titanium(IV) sulfide in P-3m1, +1.5% biaxial strain in the (0001) plane / PBE+D3(BJ) / V/N: 18 Å3/atom; vs lab value: unstrained TiS2 (P-3m1): volume 19.14 Å³/atom (diffraction)